In experiments on LaO3Ti (orthorhombic perovskite, Pnma), the band gap is 0.2 eV (Mott gap).
Q: What does HSEsol give for LaO$_3$Ti in Imma, orthorhombic?
A: The theoretical band gap is 0.00 eV.

Task: estimate the PET-OMat-S (machine-learned potential) result for In3GaAs2Sb2 in Pmm2.
Answer: volume 31.4 Å³ per atom

Task: estimate the AM05 result for CuSnU in P6$_3$/mmc, hexagonal (biaxially strained by +2% in the (0001) plane).
Answer: density of states within about 0.2 eV of the Fermi level 1.397 states/eV per atom, spin polarisation near the Fermi level 38.04 % and largest spin moment on one atom 2.374 μB

Q: What does r2SCAN give for Se$_4$V$_2$Zn in C2/m, monoclinic (biaxially strained by +1% in the (001) plane)?
A: The volume is 18.8 Å³ per atom.

Task: estimate the rev-vdW-DF2 result for Se$_4$SnTe in C2/m, monoclinic.
Answer: energy of formation -0.17 eV per atom

Task: estimate the WC result for N$_5$NbZr$_4$ in R$\bar{3}$m, rhombohedral.
Answer: density of states within about 0.2 eV of the Fermi level 0.334 states/eV per atom

Task: estimate the PBEsol result for BrCo$_2$K$_5$S$_4$ in I4mm, tetragonal.
Answer: volume 25.9 Å³ per atom

Task: estimate the BEEF-vdW result for La3LuCo4Sn2 in Amm2 (at 3 GPa).
Answer: density of states within about 0.2 eV of the Fermi level 0.945 states/eV per atom, spin polarisation near the Fermi level -20.46 % and largest spin moment on one atom 0.686 μB

Task: estimate the HSE06 result for YTi2Ge4 in Immm.
Answer: energy of formation -0.52 eV per atom

Q: What does PET-MAD-S 1.6 (machine-learned potential) give for MgSr2PdO5 in Immm?
A: The volume is 14.0 Å³ per atom.

Task: estimate the PBEsol result for CTi in P$\bar{6}$m2, hexagonal.
Answer: density of states within about 0.2 eV of the Fermi level 0.196 states/eV per atom and mean Fermi velocity 2.439 10⁵ m/s

Task: estimate the HSE06 result for O$_6$SY$_2$ in I$\bar{4}$2m, tetragonal (remark: doubtful).
Answer: hole mass (harmonic mean over directions) 1.886 m_e

Q: What does PET-OMAD-S (machine-learned potential) give for WZr$_6$ in R$\bar{3}$, rhombohedral (remark: without LO-TO splitting)?
A: The top optical phonon is 175 cm⁻¹.

Task: estimate the PBEsol result for Na$_2$O$_4$PTl in I$\bar{4}$2m, tetragonal (remark: without LO-TO splitting).
Answer: top optical phonon 949 cm⁻¹

Task: estimate the vdW-DF-cx result for C6H12 in P21/c (at 2 GPa) (remark: doubtful).
Answer: hole mass (harmonic mean over directions) 2.173 m_e

Task: estimate the rVV10 result for C4H12CdI2N4O4 in Fdd2.
Answer: volume 12.7 Å³ per atom

Experimentally, Ba3Ge4 (Cmmm) at ambient pressure has a volume of 31.12 Å³/atom (diffraction).
Q: What does r2SCAN give for Ba$_3$Ge$_4$ in Immm, orthorhombic (at p = 3 GPa)?
A: The volume is 28.6 Å³ per atom.

Q: What does PET-MAD-S 1.6 (machine-learned potential) give for Pd4Cu3Ga in I4/mmm?
A: The shear modulus (Hill average) is 37.77 GPa, the Young's modulus (Hill average) is 104.1 GPa, the elastic constant C11 is 233.5 GPa, the elastic constant C12 is 56.13 GPa, the elastic constant C13 is 135.6 GPa and the elastic constant C33 is 156.0 GPa.

Q: What does LDA give for CH4 in I-43m (at 1.5 GPa) (remark: without LO-TO splitting)?
A: The top optical phonon is 3059 cm⁻¹.

Q: What does PET-MAD-S 1.6 (machine-learned potential) give for CaO$_6$PRaSc in F$\bar{4}$3m, cubic?
A: The longitudinal speed of sound in a polycrystal is 6.548 km/s, the transverse speed of sound in a polycrystal is 3.285 km/s and the elastic Debye temperature is 483.6 K.

Task: estimate the MS-PBEl result for C$_2$HfW$_2$ in R$\bar{3}$m, rhombohedral.
Answer: density of states within about 0.2 eV of the Fermi level 0.427 states/eV per atom

Q: What does HSE06 give for CoTa$_6$W$_5$ in Immm, orthorhombic?
A: The theoretical band gap is 0.00 eV.

In the lab, HfNi2 (Fd-3m) shows a = 6.906 Å (diffraction).
Q: What does r2SCAN give for C15 HfNi$_2$?
A: The mean distance to the nearest neighbour is 2.567 Å, the lattice constant a is 6.864 Å and the mean distance from the Ni site to its 6 nearest neighbours is 2.427 Å.

Q: What does GFN1-xTB (tight binding) give for ordered Si$_{0.5}$Ge$_{0.25}$Sn$_{0.25}$ in P2/m, monoclinic (biaxially strained by +0.5% in the (010) plane)?
A: The energy relative to the unstrained cell is 0.497 meV/atom and the mean in-plane stress, positive in tension is 0.645 GPa.

Measurements on N2 (Pa-3) find an optical gap of 8.5 eV (film, 6 K, VUV absorption).
Q: What does HSE06+D3 give for N in Immm, orthorhombic (at p = 3 GPa)?
A: The theoretical band gap is 8.82 eV.

Task: estimate the HSE03 result for ordered MoReS$_{1.5}$Te$_{2.5}$ in P3m1, trigonal (at p = 1 GPa).
Answer: theoretical band gap 0.00 eV

When CH3Cl3Sn (Pnma) at ambient pressure is measured, the volume is 20.38 Å³/atom (293 K, diffraction).
Task: estimate the HSE06+D3 result for CH3Cl3Sn in Pnma (at 2 GPa).
Answer: volume 17.4 Å³ per atom

Task: estimate the BEEF-vdW result for As$_2$GeTi$_4$Zr$_2$ in Amm2, orthorhombic (at p = 1.5 GPa).
Answer: density of states within about 0.2 eV of the Fermi level 0.524 states/eV per atom

Task: estimate the HSE03+SOC result for La3AuN3 in P4/mmm (+2.25% uniaxial strain along [100]).
Answer: density of states within about 0.2 eV of the Fermi level 0.233 states/eV per atom, energy relative to the unstrained cell 4.632 meV/atom and uniaxial stress, positive in tension 3.618 GPa

Task: estimate the PBEsol result for Ga5As2Sb3 in I-4m2 (+1.6% uniaxial strain along [110]).
Answer: volume 26.3 Å³ per atom

Task: estimate the PET-MAD-S 1.6 (machine-learned potential) result for ordered Nb$_{0.3}$Ta$_{0.7}$ in C2/m, monoclinic.
Answer: bulk modulus 126 GPa

Task: estimate the Hartree-Fock result for Ca$_3$In$_3$O$_{14}$Si$_2$Ta in P321, trigonal.
Answer: theoretical band gap 13.24 eV